Calculated properties

With HSE06+D3, we obtain for CTe2 in P42/mnm a calculated bandgap energy of 1.9 eV. With PBEsol, we obtain for rhombohedral CrRu₃N₄ in R3̄m, #166 (constrained to the Ti₃CrN₄ lattice) (remark: doubtful) a calculated bandgap energy of 0.0 eV. Calculations on tetragonal AlCuTe₂ in I4̄2d, #122 (uniaxially strained by +1.6% along [100]) with HSE06 yield a calculated bandgap energy of 2.2 eV. When unstrained AlCuTe2 (I-42d) is measured, the band gap is 2.06 eV. With OFR2, we obtain for WC-type TaC in P-6m2 a calculated bandgap energy of 0.0 eV. Calculations on rhombohedral Sn₂Os₃Nb₂ in R3m, #160 with BEEF-vdW (remark: doubtful: the gap is so narrow that the bands may be crossed or inverted) yield a calculated bandgap energy of 0.1 eV. With HSE06, we obtain for tetragonal NiTi₈ in I4/mmm, #139 a calculated bandgap energy of 0.0 eV. With HSE06, we obtain for hexagonal Cu₂Y₂S in P6̄m2, #187 a calculated bandgap energy of 0.0 eV. Calculations on InGaSe3 in P63/mmc with optB88-vdW yield a calculated bandgap energy of 0.0 eV. With HSE12s, we obtain for tetragonal PbSnBe₂As₄ in I4̄, #82 a calculated bandgap energy of 0.6 eV. Calculations on trigonal AlGa₅B₂N₈ in P3m1, #156 (external pressure of 12 GPa) with CAM-B3LYP yield a calculated bandgap energy of 7.6 eV. Calculations on Ga4In3N7 in R3m with HSEsol yield a calculated bandgap energy of 1.6 eV. With HSE06, we obtain for NaSnF2Br in P21/m (on the lattice of NaSnF2Cl) a calculated bandgap energy of 4.0 eV. Calculations on rhombohedral GaInSeTe in R3m, #160 with vdW-DF2 (remark: doubtful: the gap is so narrow that the bands may be crossed or inverted) yield a calculated bandgap energy of 0.1 eV. Calculations on monoclinic Al₂Ga₃N₃As₂ in Cm, #8 (constrained to the Ga₃Al₂N₃P₂ lattice) with r2SCAN yield a calculated bandgap energy of 0.0 eV. With PBEsol+DMFT, we obtain for VTe in Cmcm (-2% biaxial strain in the (001) plane) a calculated bandgap energy of 0.0 eV. With B3LYP, we obtain for trigonal ZnMgPbSe₃ in P3m1, #156 (constrained to the PbCdZnSe₃ lattice) a calculated bandgap energy of 2.3 eV. Calculations on tetragonal ZnMnZr₂ in P4/mmm, #123 (external pressure of 7.5 GPa) with mBEEF yield a calculated bandgap energy of 0.0 eV. Calculations on monoclinic Sn₂Cd₃Se₂Te₃ in C2/m, #12 (under biaxial strain of +1.5% in the (001) plane, other dimensions fixed) with PBEsol yield a calculated bandgap energy of 0.0 eV. With HISS, we obtain for triclinic C₁₅H₁₅N₃O₂ in P1̄, #2 (external pressure of 1 GPa) a calculated bandgap energy of 2.1 eV. Calculations on tetragonal ZnRu₅Hf₄ in P4/mmm, #123 with HSE06 yield a calculated bandgap energy of 0.0 eV. Calculations on hexagonal SrHOCl in P6₃mc, #186 (under biaxial strain of +2.25% in the (112̄0) plane, other dimensions fixed) with sX-LDA yield a calculated bandgap energy of 5.8 eV. With HSE06, we obtain for orthorhombic Cd₁₂RbCs₂As₉ in Cmmm, #65 a calculated bandgap energy of 0.8 eV. With r2SCAN, we obtain for α-NbO2 in I41/a a calculated bandgap energy of 0.7 eV. Experimentally, it has a band gap of 0.88 eV. With HSE03, we obtain for wurtzite MgTe in P6₃mc, #186 a calculated bandgap energy of 3.1 eV. When it is measured, the band gap is 3.49 eV (β, wurtzite, direct). With DD-r2SCANH, we obtain for orthorhombic SnZn₂GeN₄ in Pmn2₁, #31 (+1.5% (010) biaxial strain) a calculated bandgap energy of 1.8 eV. With HSE06, we obtain for orthorhombic AgScSrSSe₂ in Cmcm, #63 a calculated bandgap energy of 1.9 eV. Calculations on orthorhombic InFe₅ in Cmmm, #65 with HISS yield a calculated bandgap energy of 0.0 eV. With HSE06, we obtain for monoclinic Pb₄Zn₂I₁₁Br in Pm, #6 a calculated bandgap energy of 2.6 eV. With DSH, we obtain for orthorhombic Ti₄SrBa₅O₁₄ in Amm2, #38 a calculated bandgap energy of 4.4 eV. With r2SCAN+rVV10, we obtain for Y2FeCoGe4 in C2 (Amm2 order) a calculated bandgap energy of 0.0 eV. With M05, we obtain for tetragonal Al₄InPSb₄ in I4̄, #82 (external pressure of 1 GPa) a calculated bandgap energy of 2.5 eV. With PBEsol, we obtain for tetragonal GaFeMo in I4mm, #107 (remark: doubtful) a calculated bandgap energy of 0.0 eV.